Simulation summary

HSE predicts that Mg₅MnS₆ [C2/m] has a total magnetic moment per atom of 0.42 μB/atom.

rev-vdW-DF2+SOC predicts that Cu₂CrBr₆ [R3] has a total magnetic moment per atom of 0.24 μB/atom.

GGA-PBEsol predicts that NiCu5 [P-3m1] has a total magnetic moment per atom of 0.03 μB/atom.

HSE predicts that Mn₂Fe₃Pt₂Ni [Pmm2] (pressure: 6 GPa) (remark: not the ground state; doubtful: it relaxed to a cell whose proportions differ from the given one's by over 8%) has a total magnetic moment per atom of 2.47 μB/atom.

PBEsol+SOC gives CuS₂O₇ [P1̄] a total magnetic moment per atom of 0.10 μB/atom.

DFT-LDA predicts that Hf₅MoCo₄ [P4/mmm] (applied [100]–[001] shear of +4.5%) has a total magnetic moment per atom of 0.10 μB/atom.

optB86b-vdW+U+SOC gives UNCl [P4/nmm] (ε_[001] = +1%, uniaxial) a total magnetic moment per atom of 0.50 μB/atom.

HSE gives NdIrAs [I41md] (on the lattice of NdIrP) a total magnetic moment per atom of 1.07 μB/atom.

r²SCAN predicts that Mn₂S₃ [R3̄c] (pressure: 6 GPa) has a total magnetic moment per atom of 0.00 μB/atom.

HSE predicts that MnGeSe₄ [C2/m] (alternating spin-up and spin-down (010) planes) has a total magnetic moment per atom of 0.00 μB/atom.

r²SCAN gives Co3Zn2B2 [Cmmm] (on the lattice of Co3Al2B2) a total magnetic moment per atom of 0.46 μB/atom.

optB86b-vdW gives Mn4CoPtNi4 [P4/m] (+2% biaxial strain in the (001) plane) (remark: not the ground state) a total magnetic moment per atom of 1.64 μB/atom.

HSE gives rhombohedral BiFeO3 [R3c] (+2% biaxial strain in the (11-20) plane, other dimensions held) a total magnetic moment per atom of 0.00 μB/atom. Measurements on BiFeO3 (perovskite) find a saturation moment per atom of 0.01 μB (in a saturating field, 5 K, weak ferromagnetism of canted antiferromagnet, epitaxial film, SQUID magnetometry).

r²SCAN gives Cr₄WC₄N [R3̄m] a total magnetic moment per atom of 0.89 μB/atom.

BEEF-vdW predicts that VMo₂PtSe₈ [P2/m] has a total magnetic moment per atom of 0.10 μB/atom.

PBEsol+SOC gives Mn₆PtPd [Fm3̄m] a total magnetic moment per atom of 0.36 μB/atom.

GGA-PBEsol gives La₂Dy₂Ge₂O [I4/mmm] a total magnetic moment per atom of 1.23 μB/atom.

optB88-vdW+U+SOC gives Gd₂AgZn [P4/mmm] (+1% equibiaxial strain in (001)) a total magnetic moment per atom of 3.70 μB/atom.

HSE predicts that rutile MoO2 [P42/mnm] (+1.5% biaxial strain in the (110) plane) has a total magnetic moment per atom of 0.67 μB/atom.

sX-LDA gives NaBaVF6 [P312] (-0.5% biaxial strain in the (0001) plane) a total magnetic moment per atom of 0.22 μB/atom.

HSE gives Ti₄Pt₇Ge₆ [Im3̄m] (pressure: 2.5 GPa) a total magnetic moment per atom of 0.45 μB/atom.

r²SCAN predicts that TiCo3CuAl [Amm2] has a total magnetic moment per atom of 0.62 μB/atom.

TASK gives MnAlSn [P4/nmm] a total magnetic moment per atom of 1.02 μB/atom.

GGA-PBEsol predicts that Sc₂CrAuC [Cmmm] (120° spiral spin structure) has a total magnetic moment per atom of 0.00 μB/atom.

HSE gives RuCoNiCu₂Al₅ [Amm2] (ε_[001] = -1.2%, uniaxial) a total magnetic moment per atom of 0.08 μB/atom.

GGA-PBEsol gives MnSe [Cmcm] (remark: not the ground state; doubtful: it relaxed to a cell whose proportions differ from the given one's by over 8%) a total magnetic moment per atom of 1.97 μB/atom.

GGA-PBEsol gives Ag₄Co [Ibam] (ε_[100] = +0.75%, uniaxial) a total magnetic moment per atom of 0.32 μB/atom.

GGA-PBEsol gives Cr₄SiC₂P [P6̄m2] (in the Nb₄SiC₂P lattice) a total magnetic moment per atom of 0.66 μB/atom.

GGA-PBEsol gives CoFe [C2/m] (remark: doubtful) a total magnetic moment per atom of 0.28 μB/atom. As measured, Fe0.5Co0.5 (Pm-3m) has a saturation moment per atom of 2.42 μB (magnetization).

LDA (VWN) gives Fe₃Mn [P2/m] a total magnetic moment per atom of 1.74 μB/atom.

vdW-DF2 predicts that MnN₂Se₂ [P3̄m1] (+3% equibiaxial strain in (0001)) has a total magnetic moment per atom of 0.59 μB/atom.

HSE predicts that BaMn₄O₇ [P6₃/m] (remark: not the ground state) has a total magnetic moment per atom of 1.33 μB/atom.